PBE+D3(BJ) predicts that MoSSe [P-6m2] (-1% uniaxial strain along [0001]) has a calculated E_g of 0.59 eV. When MoSSe (P3m1) is measured, the optical gap is 1.78 eV (film, 1 layer, 0 K, photoluminescence of the neutral exciton).
PBE+D4 predicts that In3GaAsSb3 [Pmm2] (-0.8% uniaxial strain along [010]) has a calculated E_g of 0.00 eV.
HSE06@PBE predicts that rock-salt ClRb (1.5 GPa) has a calculated E_g of 6.48 eV. In the lab, ClRb (Fm-3m) at ambient pressure shows a band gap of 8.3 eV.
DFT (PBE) predicts that InGa3PAs3 [Pmm2] (-1.5% uniaxial strain along [010]) (remark: doubtful: the gap is so narrow that the bands may be crossed or inverted) has a calculated E_g of 0.14 eV.
PBE+U predicts that a 2D form of Fe2STe (remark: doubtful) has a calculated E_g of 0.00 eV.
DFT (PBE) gives HNa [Fm-3m] (-0.75% equibiaxial strain in (001)) a calculated E_g of 3.42 eV.
GW (G0W0 from PBE) predicts that 4H-S2Sn [P63mc] has a calculated E_g of 2.15 eV. When S2Sn (P63mc) is measured, the band gap is 2.22 eV (4-layer polytype, optical absorption).
rVV10 predicts that HgZnSSe [P3m1] (+1% biaxial strain in the (11-20) plane, other dimensions held) has a calculated E_g of 0.00 eV.
DFT (PBEsol) gives N2SnV [R-3m] (constrained to the PbVN2 lattice) a calculated E_g of 0.00 eV.
optB88-vdW gives La7Ni3 [P63mc] (strained +3% in shear between [11-20] and [0001]) a calculated E_g of 0.00 eV. Measurements on unstrained La7Ni3 (hexagonal, P63mc) find a band gap of 0 eV (a metal, no gap).
HSE06 hybrid DFT predicts that O2Sr [I4/mmm] has a calculated E_g of 4.67 eV.
PBE0@PBE gives C3Si2Sn [Cmc21] a calculated E_g of 4.05 eV.